First-principles data

formula; symmetry; system; measured; theory; atomic volume [Å³/atom]
rhombohedral KCr3O2N2; R-3m, no. 166; -; -; r2SCAN meta-GGA; 10.4
monoclinic Ta2W3Si4; P2_1/c, no. 14; -; -; r2SCAN meta-GGA; 14.8
orthorhombic Hg3Te2At2; I2_12_12_1, no. 24; -; -; r2SCAN+rVV10; 36.7
monoclinic LiBe2(BO3)F2; C2, no. 5; -; -; r2SCAN+rVV10; 9.2
tetragonal Ba2FeBe3As4; P4/nmm, no. 129; -; -; r2SCAN meta-GGA; 20.2
monoclinic Li6Sb4S9; C2/m, no. 12; -; -; DFT (PBEsol); 20.9
orthorhombic Be(HF2)F; P2_12_12_1, no. 19; -; -; DFT (PBE); 13.7
Na3BN2; P42/mnm; -; Na3BN2 (P21/c): volume 13.87 Å³/atom (diffraction); r2SCAN meta-GGA; 13.8
BaCu2GeSe4; P2/c; -; -; r2SCAN meta-GGA; 26.8
tetragonal ordered CuGa0.5Al0.5S2; P-42c, no. 112; -; -; r2SCAN meta-GGA; 18.4
LiNbO3-type FeScO3; -; -; -; r2SCAN+U+rVV10; 10.8
tetragonal Li3FeO4(O2); P-4c2, no. 116; -; -; DFT (PBE); 12.4
tetragonal AuAlO2; I4_1/a, no. 88; -; -; r2SCAN+rVV10; 13.3
tetragonal lithium chromate (Li2CrO4); I-4, no. 82; spin-restricted; Li2CrO4 (R-3): volume 12.68 Å³/atom (diffraction); DFT (PBE); 12.9
spinel cadmium indium sulfide; -; -; volume 22.48 Å³/atom (diffraction); DFT (PBE); 23.9
hexagonal CdZr2N2Cl4; P6_3mc, no. 186; -; -; r2SCAN+rVV10; 19.5